Simulation summary

We ran HSE06 on TiPtCu2 (space group P4/mmm) (keeping the HfPtCu2 lattice) and found that its computed bandgap is 0.0 eV.

When SiSH2 (space group Cm) is calculated with DSH, the computed bandgap is 3.4 eV.

When WRuIr2 (space group I-4m2) (keeping the WRuNi2 lattice) is calculated with HSE06, the computed bandgap is 0.0 eV.

When MnCoNi4 (space group Pmm2) (external pressure of 5 GPa) is calculated with PBEsol, the computed bandgap is 0.0 eV.

We ran PBE0 on Cs2SnCl5Br (space group I4mm) and found that its computed bandgap is 4.3 eV.

When TiPtCuAl (space group F-43m) is calculated with PBEsol, the computed bandgap is 0.0 eV.

We ran HSE06 on CaCdCu4O6 (space group Pmm2) (+3% biaxial (100) strain at constant perpendicular cell length) and found that its computed bandgap is 0.0 eV.

When manganese hexafluorotitanate (MnTiF6) (space group Fm-3m) is calculated with HSE06, the computed bandgap is 4.0 eV.

When LaPt3Al2 (space group P6/mmm) is calculated with SG4, the computed bandgap is 0.0 eV.

When GaGeSe (space group R-3m) is calculated with LDA, the computed bandgap is 0.0 eV.

We ran HSE06 on SnCdSeTe (space group Pm) (on the lattice of SnZnSeTe) (remark: doubtful) and found that its computed bandgap is 0.3 eV.

We ran LDA on 2H-MoTe2 (space group P63/mmc) (+2% biaxial strain in the (0001) plane, other dimensions held) and found that its computed bandgap is 0.6 eV. In the lab, unstrained MoTe2 (2H hexagonal, P63/mmc) shows a band gap of 0.83 eV.